{"compound": "Fe3Sn", "space_group": "No. 221", "method": "r2SCAN", "ΔEf [eV atom⁻¹]": 0.09}
{"compound": "Mn5N5Ni", "space_group": "No. 129", "method": "r2SCAN", "ΔEf [eV atom⁻¹]": -0.50}
{"compound": "Pd7Zn8", "space_group": "No. 71", "method": "r2SCAN", "ΔEf [eV atom⁻¹]": -0.56}
{"compound": "Cu2Ta3NbO11", "space_group": "Cc", "method": "r2SCAN", "ΔEf [eV atom⁻¹]": -2.56}
{"compound": "Ag2CdSnO4", "space_group": "C2/m", "method": "r2SCAN", "ΔEf [eV atom⁻¹]": -1.09}
{"compound": "F6NNbO", "space_group": "No. 101", "method": "r2SCAN+rVV10", "ΔEf [eV atom⁻¹]": -2.46}
{"compound": "Cu3Te4Zn", "space_group": "No. 121", "method": "r2SCAN+rVV10", "ΔEf [eV atom⁻¹]": -0.14}
{"compound": "half-Heusler HfIrSb", "method": "r2SCAN+rVV10", "ΔEf [eV atom⁻¹]": -1.03}
{"compound": "B11Be5FLa4O27", "space_group": "No. 1", "method": "r2SCAN+rVV10", "ΔEf [eV atom⁻¹]": -3.09}
{"compound": "Bi2PbSe2Te2", "space_group": "No. 166", "method": "r2SCAN+rVV10", "ΔEf [eV atom⁻¹]": -0.44}
{"compound": "InO18V7", "space_group": "No. 2", "method": "r2SCAN+U", "ΔEf [eV atom⁻¹]": -2.31}
{"compound": "BaGaKMgS4", "space_group": "No. 82", "method": "r2SCAN", "ΔEf [eV atom⁻¹]": -1.59}
{"compound": "Cl2NiO6", "space_group": "No. 14", "method": "r2SCAN+U", "ΔEf [eV atom⁻¹]": -0.29}
{"compound": "AlBaGe3", "space_group": "No. 107", "method": "PBEsol", "ΔEf [eV atom⁻¹]": -0.37}
{"compound": "LaCoO3", "space_group": "C2/c", "method": "r2SCAN+U", "ΔEf [eV atom⁻¹]": -2.54, "measured": "LaCoO3 (R-3c): formation enthalpy -1232 kJ/mol (powder, 298.15 K, acid solution calorimetry)"}
{"compound": "Ba2O12Sr2TlV3", "space_group": "No. 11", "method": "r2SCAN", "ΔEf [eV atom⁻¹]": -2.91}
{"compound": "orthorhombic N2SiZn", "space_group": "No. 33", "method": "r2SCAN", "ΔEf [eV atom⁻¹]": -0.96}
{"compound": "NaSe2Zr", "space_group": "No. 166", "method": "r2SCAN", "ΔEf [eV atom⁻¹]": -1.54}
{"compound": "Ba4Ni3O9", "space_group": "No. 150", "method": "r2SCAN+U", "ΔEf [eV atom⁻¹]": -2.04}
{"compound": "K3Na(TeO3)2", "space_group": "P-3", "method": "r2SCAN", "ΔEf [eV atom⁻¹]": -1.62}
{"compound": "Ba3Pb3Ti5GeO18", "space_group": "Cm", "method": "r2SCAN", "ΔEf [eV atom⁻¹]": -2.80}
{"compound": "ordered Nb3Sn0.25Ge0.75", "space_group": "No. 2", "method": "r2SCAN", "ΔEf [eV atom⁻¹]": -0.27}
{"compound": "Hg2Pd5Ti", "space_group": "No. 139", "method": "r2SCAN", "ΔEf [eV atom⁻¹]": -0.40}
{"compound": "GeO6Re2", "space_group": "No. 136", "method": "r2SCAN", "ΔEf [eV atom⁻¹]": -1.63}
{"compound": "CSi", "space_group": "No. 166", "method": "r2SCAN", "ΔEf [eV atom⁻¹]": 0.55, "measured": "CSi (cubic, beta, F-43m): formation enthalpy -65.3 kJ/mol (298.15 K)"}
{"compound": "cubic perovskite MoO3Sr", "method": "r2SCAN", "ΔEf [eV atom⁻¹]": -2.65, "measured": "formation enthalpy -306 kcal/mol (298 K)"}
{"compound": "C3Ca2MgO9", "space_group": "No. 165", "method": "r2SCAN", "ΔEf [eV atom⁻¹]": -2.36}
{"compound": "B2Se4Zn", "space_group": "No. 82", "method": "PBEsol", "ΔEf [eV atom⁻¹]": -0.26}
{"compound": "SiP", "space_group": "P63/mmc", "method": "HSE06+D3", "ΔEf [eV atom⁻¹]": -0.15, "measured": "SiP (Cmc21): formation enthalpy -61.9 kJ/mol (298 K)"}
{"compound": "B3BeThW", "space_group": "No. 55", "method": "HSE06", "ΔEf [eV atom⁻¹]": -0.49}
{"compound": "Be6Si5O12", "space_group": "I-43m", "method": "PBEsol", "ΔEf [eV atom⁻¹]": -2.55}
{"compound": "GaSeSn", "space_group": "No. 164", "method": "rev-vdW-DF2", "ΔEf [eV atom⁻¹]": -0.27}